Simulation summary

Calculations on C6H8B2Te4 [P-1] with r²SCAN+D3(BJ) yield a volume of 16.5 Å³ per atom. Calculations on ScIn2S4 [Imma] (shear strain of +1.5% between the [100] and [001] directions) with r2SCAN yield a ⟨d_NN⟩ of 2.571 Å, a shortest S nearest-neighbour distance of 2.539 Å and a maximum first-shell bond length around sulfur of 2.678 Å. With PBEsol, we obtain for Y3Ni2AuAl3 [P-62m] a volume of 18.6 Å³ per atom. With PBEsol, we obtain for FeSn4 [P4/mcc] an elastic stiffness coefficient c33 of 113.8 GPa, an elastic stiffness coefficient c44 of 33.62 GPa, a Hill-averaged Poisson ratio of 0.302, an isotropic aggregate V_P of 3.694 km s⁻¹, a polycrystalline transverse sound velocity of 1.966 km s⁻¹ and a Θ_D (elastic) of 233.5 K. With r2SCAN, we obtain for HfSc3Zn2Al6 [R3m] a volume of 17.3 Å³ per atom. With r²SCAN+D3(BJ), we obtain for C6H16Al2Cl4N2 [P-1] (at 0.5 GPa) a lowest zone-centre optic mode frequency (negative when imaginary) of 49.18 cm⁻¹. Calculations on Ti5FeZn4 [P4/mmm] with SevenNet-l3i5 (machine-learned potential) (remark: doubtful: it relaxed to a cell whose proportions differ from the given one's by over 8%) yield a bulk elastic modulus of 121 GPa. Calculations on K3CeP2S8 [P2_1/c] with HSE06 yield a net magnetization of 0.07 Bohr magnetons per atom. Calculations on Zr3Bi2Sn [Cmcm] with HSE06 yield a calculated band gap of 0.00 eV. With HSEsol, we obtain for CoNi [Pnma] (remark: doubtful: it relaxed to a cell whose proportions differ from the given one's by over 8%) a calculated band gap of 0.00 eV. Calculations on MoH3F3 [R3m] (at 8 GPa) with rev-vdW-DF2 yield a calculated band gap of 2.53 eV. Calculations on C8H12S4 [P-1] with r²SCAN+D3(BJ)-ATM yield a reciprocal of the direction-averaged inverse hole effective mass of 2.029 m_0. Calculations on RuIrCu3Al5 [Cm] with HSE06 yield a formation enthalpy of -0.50 eV/atom. Calculations on Bi2O2Se [I4/mmm] with LDA yield a reciprocal of the direction-averaged inverse hole effective mass of 0.432 m_0. Experiment gives it a hole mass of 2.41 m_e (single crystal, longitudinal, ARPES). With LDA, we obtain for C20H10F8O4 [P-1] an electron band mass of 3.97 m_0. Calculations on bcc Sr ((111) biaxial strain, ε_∥ = +1.5%, ε_⊥ = 0) with WC yield a density of states N(E) averaged over approximately E_F ± 0.2 eV of 1.521 states/eV per atom and a Fermi velocity averaged over the Fermi surface of 2.556 10⁵ m/s.